## Br (space group Cmce), at 1 GPa
r2SCAN+D3(BJ) results
volume: 29.2 Å³/atom
measured: Br (Cmce) at ambient pressure: volume = 32.99 Å³/atom (170 K, diffraction)

## Li2CuTaSe2S2 (space group Fmm2, orthorhombic)
DFT (r2SCAN) results
volume: 22.0 Å³/atom

## ZrSnS2Se2 (space group Cm, monoclinic)
HSE06+D3(BJ) results
volume: 23.2 Å³/atom

## CsRbH2 (space group P4/mmm, tetragonal), +1.2% biaxial strain in the (110) plane
AM05 results
volume: 25.8 Å³/atom

## CaAg6Sb2 (space group P4/mmm, tetragonal)
MACE-MPA-0 (machine-learned potential) results
volume: 22.2 Å³/atom

## Ga4NP2As (space group Cm), -3% uniaxial strain along [001]
DFT (PBEsol) results
volume: 17.9 Å³/atom

## Hf5ZrMnZn5 (space group Imm2, orthorhombic)
DFT (PBEsol) results
volume: 17.0 Å³/atom

## Be2Cd3Se2Te3 (space group R3m, rhombohedral)
DFT (PBEsol) results
volume: 26.9 Å³/atom

## LiAlS2 (space group R-3m, rhombohedral)
DFT (PBEsol) results
volume: 19.2 Å³/atom

## Fe3Ge (space group Pm-3m, cubic), +1% biaxial strain in the (001) plane
DFT (r2SCAN) results
volume: 12.4 Å³/atom
measured: unstrained Fe3Ge (P63/mmc): volume = 12.21 Å³/atom (diffraction)

## Fe7Ni (space group I4/mmm, tetragonal)
SevenNet-0 (machine-learned potential) results
volume: 11.5 Å³/atom

## Cu2Ni3Sn2 (space group C2/m, monoclinic), +0.75% biaxial strain in the (001) plane
DFT (r2SCAN) results
volume: 15.8 Å³/atom

## Sb2GaP2As (space group Immm), at 10 GPa
DFT (r2SCAN) results
volume: 19.0 Å³/atom

## Cd4SnTe5 (space group Imm2)
PET-OMat-S (machine-learned potential) results
volume: 38.4 Å³/atom

## LaSb (space group P4/mmm, tetragonal)
DFT (PBEsol) results
volume: 29.7 Å³/atom
measured: LaSb (Fm-3m): volume = 33.93 Å³/atom (diffraction)

## 33R-SiC (space group R3m)
DFT (r2SCAN) results
volume: 10.3 Å³/atom
measured: SiC (P3m1): volume = 10.34 Å³/atom (diffraction)